Simulation summary

crystal & symmetry & system & method & remark & maximum site-projected spin moment [μB] & experiment \\
\hline
w-BN & P63mc & neutral N vacancy, 48-atom cell & DFT-r2SCAN & doubtful & 0.399 & - \\
perovskite RuCaO3 (1 0 0) & - & 5.5 Å film & DFT-PBEsol & - & 0.000 & - \\
CoMgCr4O8 & F-43m & - & DFT-PBEsol & not the ground state; doubtful: the moment doesn't fit the electron count, so bands are partly filled on this k-mesh & 2.288 & - \\
FeBr3 & #148 & under -2.4% of biaxial strain in the (0001) plane & r²SCAN+rVV10 & - & 3.883 & unstrained FeBr3 (R-3): ordered moment 4.9 μB (single crystal, for Fe, 4.8 K, single-crystal neutron diffraction) \\
CrSiTe3 & #148 & two-dimensional structure, 3 layers & DFT-PBE & - & 2.901 & - \\
MoNiSr2O6 & #87 & - & DFT-PBE & - & 1.703 & ordered moment 1.92 μB (for Ni, 2 K, neutron powder diffraction) \\
MnSeO3 (1 0 0) & #62 & 9.0 Å film & DFT-PBEsol & not the ground state & 4.001 & - \\
Li3MnO2F2 & Cmmm & - & revTPSS & - & 3.500 & - \\
RuLaBa2O6 & #148 & - & optB86b-vdW & - & 1.950 & RuLaBa2O6 (P-1): ordered moment 1.96 μB (powder, for Ru, neutron diffraction) \\
VF2 & P42/mnm & (001) surface, 8.2 Å film & DFT-PBE & - & 2.648 & - \\
rutile-type MnF2 & - & - & DFT-PBE & - & 4.572 & ordered moment 5 μB (rutile, for Mn) \\
ZrHfGe2O8 & #82 & In replacing Ge (site 1 of 2), 1 in 4 & DFT-PBE & - & 0.089 & - \\
NaCrSe2 & R-3m & (11-20) surface, 7.4 Å film & r²SCAN+rVV10 & - & 3.021 & - \\
GeCrTe3 & - & two-dimensional structure & DFT-PBEsol & - & 2.988 & - \\
rutile VO2 & P42/mnm & (001) surface, 4.2 Å film & DFT-r2SCAN & - & 0.881 & - \\
Mn2Rb3Cl7 & #139 & - & DFT-PBE & - & 4.363 & ordered moment 4.2 μB (Sr3Ti2O7 type, for Mn, along c, grown from the melt, neutron diffraction) \\
NiMoSi (1 1 0) & #216 & 5.9 Å film & DFT-r2SCAN & - & 0.001 & - \\
HfTiO4 & Pc & neutral Hf vacancy, 24-atom cell & DFT-PBEsol & - & 0.517 & - \\
CoCl2 & #12 & - & DFT-PBE & - & 2.447 & CoCl2 (rhombohedral, R-3m): ordered moment 3 μB (for Co, neutron diffraction) \\
PbSnSTe & R3m & neutral Te vacancy, 28-atom cell & PBE+rVV10L & - & 0.000 & - \\
ZrHfO4 & #65 & neutral Zr vacancy, 24-atom cell & DFT-PBE & - & 0.611 & - \\
Ni2CdBr6 & #12 & two-dimensional structure, 2 layers & DFT (LDA) & - & 1.332 & - \\
VTi2HfO8 & #65 & - & DFT (LDA) & - & 0.801 & - \\
Cs4NaLiCo2F12 & R3m & - & DFT-r2SCAN & - & 3.111 & - \\